[r2SCAN+D3(BJ)] C4H4GaI3N2 [P-1, triclinic], -1.6% biaxial strain parallel to (001): volume per atom = 19.1 Å3/atom [expt.: unstrained C4H4GaI3N2 (P-1): volume 19.56 Å³/atom (123 K, diffraction)]
[GGA-PBEsol] KMg4PAs2 [P4/mmm, tetragonal]: volume per atom = 24.3 Å3/atom